SrRu2Zn2B [P4/mmm, tetragonal] | r2SCAN | volume 16.7 Å³ per atom
Ga4SiO8 [C2/m, monoclinic] | HSE06 | volume 10.5 Å³ per atom
Zr2Se [Pnnm, orthorhombic] | r2SCAN+rVV10 | volume 20.1 Å³ per atom [lab value: volume 19.91 Å³/atom (diffraction)]
RbSbBrF3 [P-1, triclinic] | r2SCAN+rVV10 | volume 21.5 Å³ per atom [lab value: volume 22.29 Å³/atom (diffraction)]